Calculated properties

Li3TaO4 (lithium orthotantalate) (P2/c, no. 13), spin-unpolarized
functional: DFT-r2SCAN
rigidity modulus: 62 GPa
E-modulus: 154 GPa

WTa2CAs (Cmcm, no. 63)
functional: DFT-r2SCAN
volume: 14.4 Å³ per atom

Sc2O2S (scandium oxysulfide) (P6_3/mmc, no. 194)
functional: DFT-HSE06
computed E_g^dir: 3.78 eV

calcium cobalt germanide (CaCoGe2) (Cmcm, no. 63)
functional: DFT-r2SCAN
ρ_calc: 5.59 g/cm^3
E_compound − E_competing phases: 44 meV/atom
atomization energy per atom: 4.06 eV atom⁻¹
electronic density of states at the Fermi level N(E_F): 0.55 per eV per atom

ErAs (Fm-3m)
functional: DFT-r2SCAN
remark: 4f moments left out
net magnetization: 0.00 μ_B/atom

lithium molybdenum oxide (LiMoO2) (P-1, no. 2)
functional: r2SCAN+U
ρ_calc: 6.06 g/cm^3

Eu2PH (R-3m, no. 166)
functional: DFT-r2SCAN
E_form: -1.01 eV atom⁻¹

barium iodide (BaI8) (C2/m, no. 12)
functional: DFT-PBE
volume: 128.2 Å³ per atom

CsCl-type ZnLa
functional: DFT-r2SCAN
E_form: -0.33 eV atom⁻¹
measured: formation enthalpy = -60 kJ/mol (give or take 0.053, at 298 K, by solution calorimetry in tin)

norsethite barium magnesium carbonate (R-3c, no. 167)
functional: DD-r2SCANH with spin-orbit coupling
computed band gap: 8.57 eV

rhombohedral BiAlO3 (R3c)
functional: DFT-HSE06
computed E_g^dir: 4.22 eV
computed band gap including spin-orbit coupling: 3.83 eV
ρ_calc: 8.49 g/cm^3
E_compound − E_competing phases: 70 meV/atom
measured: density = 8.201 g/cm³ (perovskite, from unit-cell volume)

Heusler Pd2TiAl (Fm-3m)
functional: DFT-r2SCAN
ρ_calc: 7.98 g/cm^3
E_compound − E_competing phases: -37 meV/atom
atomization energy per atom: 4.89 eV atom⁻¹
electronic density of states at the Fermi level N(E_F): 0.82 per eV per atom

iron molybdenum oxide (Fe2MoO6) (I4/mmm, no. 139)
functional: DFT-PBE
E_form: -1.58 eV atom⁻¹

Sc-Pt compound Sc2Pt (Pnma, no. 62)
functional: DFT-r2SCAN
net magnetization: 0.00 μ_B/atom

strontium cobalt hydride (Sr2CoH5) (P4/nmm, no. 129), gap: HSE06
functional: the Bethe-Salpeter equation (on r2SCAN's bands)
BSE-calculated electron–hole binding energy of the lowest-lying spin-singlet exciton: 0.150 eV
energy of the first bright exciton relative to the lowest singlet exciton: 0.000 meV
total oscillator strength per unit volume of the lowest-energy bright exciton: 0.44 per nm³
oscillator strength of the first bright exciton along its strongest polarization direction: 1.3 per nm³
exciton singlet–triplet splitting: 138.3 meV

Pt-In compound PtIn2 (Fm-3m, no. 225), spin-unpolarized
functional: DFT-r2SCAN
ρ_calc: 10.74 g/cm^3
atomization energy per atom: 4.10 eV atom⁻¹
electronic density of states at the Fermi level N(E_F): 0.37 per eV per atom
measured: PtIn2 (damiaoite, Fm-3m): density = 10.94 g/cm³ (given as specific gravity)